Ge2Si in Imm2
functional: LDA
lowest ω_opt(Γ) (< 0 if imaginary): 89.60 cm-1

MgO5Zr2 in Cmcm
functional: rigid-ion Morse (force field)
lowest ω_opt(Γ) (< 0 if imaginary): 64.52 cm-1

MnNNb in I4_1md
functional: PET-OMat-S (machine-learned potential)
remark: doubtful: it relaxed to a cell whose proportions differ from the given one's by over 8%
lowest ω_opt(Γ) (< 0 if imaginary): 114.5 cm-1

BiRuO3 in R3c
functional: PET-OMat-S (machine-learned potential)
lowest ω_opt(Γ) (< 0 if imaginary): 80.76 cm-1

MgMnSeTe in Pmm2
functional: PBEsol+U
remark: not the ground state
lowest ω_opt(Γ) (< 0 if imaginary): 56.09 cm-1

ordered Mg0.25Zn0.75O in Pmm2, (001) in-plane biaxial strain of +1.5%
functional: PBE
lowest ω_opt(Γ) (< 0 if imaginary): 103.7 cm-1

Co3CuNi4 in P2/m
functional: SevenNet-0 (machine-learned potential)
lowest ω_opt(Γ) (< 0 if imaginary): 116.9 cm-1

GeBi2Te4 in I-4m2
functional: PET-OMat-S (machine-learned potential)
lowest ω_opt(Γ) (< 0 if imaginary): -98.29 cm-1

ordered CuIn0.5Ga0.5O2 in P-3m1, sheared by +2.25% between the [1-100] and [0001] axes
functional: SevenNet-l3i5 (machine-learned potential)
lowest ω_opt(Γ) (< 0 if imaginary): 46.43 cm-1

HfNZr in Cmmm
functional: PBE
lowest ω_opt(Γ) (< 0 if imaginary): 27.30 cm-1

Ta2S5 in Cmmm
functional: MACE-MPA-0 (machine-learned potential)
lowest ω_opt(Γ) (< 0 if imaginary): -116.8 cm-1

MoN2Nb in P-6m2
functional: PET-OMAD-S (machine-learned potential)
lowest ω_opt(Γ) (< 0 if imaginary): 128.7 cm-1

BiLi2NbO6 in R3
functional: PET-OMat-S (machine-learned potential)
lowest ω_opt(Γ) (< 0 if imaginary): 142.6 cm-1

ordered MgS0.5Se0.25Te0.25 in P3m1
functional: PBE
lowest ω_opt(Γ) (< 0 if imaginary): 37.28 cm-1
⟨ε∞⟩: 4.664
mean long-wavelength refractive index: 2.160

IrO4Ta in P2_1/c
functional: MACE-MPA-0 (machine-learned potential)
lowest ω_opt(Γ) (< 0 if imaginary): -77.19 cm-1

ordered InGa0.5Al0.5O3 in Cm
functional: SevenNet-0 (machine-learned potential)
lowest ω_opt(Γ) (< 0 if imaginary): 27.97 cm-1

CGe2O6 in C2
functional: r²SCAN
lowest ω_opt(Γ) (< 0 if imaginary): 135.7 cm-1

ordered Ga0.125Al0.875P in Pm
functional: PBEsol
lowest ω_opt(Γ) (< 0 if imaginary): 89.38 cm-1
⟨ε∞⟩: 8.651
mean long-wavelength refractive index: 2.941

ordered PbZr0.5Ti0.5O3 in Amm2
functional: PBEsol
lowest ω_opt(Γ) (< 0 if imaginary): -57.55 cm-1
⟨ε∞⟩: 6.674
mean long-wavelength refractive index: 2.583
lab value: PbZr0.5Ti0.5O3 (alloy, P4mm): refractive index 2.54 (film, ellipsometry at 633 nm); PbZr0.5Ti0.5O3 (perovskite, P4mm): electronic permittivity 5.64 (film, spectroscopic ellipsometry)

LaO6ScY2 in R3
functional: MACE-MPA-0 (machine-learned potential)
lowest ω_opt(Γ) (< 0 if imaginary): 124.2 cm-1

CuTi in R-3m
functional: SevenNet-l3i5 (machine-learned potential)
lowest ω_opt(Γ) (< 0 if imaginary): 108.8 cm-1

AlInNSb in R3m
functional: r²SCAN
lowest ω_opt(Γ) (< 0 if imaginary): 68.91 cm-1

MgSiAs2 in P3m1
functional: PET-OMat-S (machine-learned potential)
lowest ω_opt(Γ) (< 0 if imaginary): 63.75 cm-1

ordered PdSe0.5Te0.5 in P-6m2, (0001) in-plane biaxial strain of -1%
functional: PBE
lowest ω_opt(Γ) (< 0 if imaginary): 81.63 cm-1